Simulation summary

Calculations on Hf substituting for Ta (site 2 of 2) in 4Hb-TaSe2 (space group P63/mmc) (1 in 12) with rVV10 yield an a-axis length of 3.534 Å, a unit-cell parameter c of 25.35 Å, a ⟨d_NN⟩ (dopant site, 6-fold coordination) of 2.701 Å and a relative change in mean atomic volume of 1.215 %. With r²SCAN, we obtain for tetragonal F6MgSn (space group P4/mmm) an a-axis length of 4.001 Å, a unit-cell parameter c of 8.017 Å, a density ρ of 3.326 g/cm³, a mean nearest-neighbor separation of 1.958 Å and a mean interatomic distance between magnesium and its 6 nearest neighbouring atoms of 2.040 Å. When H2InPO5 (P-1) is measured, a = 5.434, c = 6.545 Å (single crystal, single-crystal X-ray diffraction, on the paper's own axes). With HSE06, we obtain for H2InPO5 (space group P-1) an a-axis length of 5.505 Å, a unit-cell parameter b of 5.522 Å and a unit-cell parameter c of 6.606 Å. With r²SCAN, we obtain for rubidium replacing barium in laurionite-type BaHIO (sublattice concentration 1/8) an a-axis length of 7.905 Å, a unit-cell parameter b of 4.562 Å, a unit-cell parameter c of 11.41 Å, a ⟨d_NN⟩ (dopant site, 3-fold coordination) of 2.868 Å and a relative change in mean atomic volume of 1.061 %.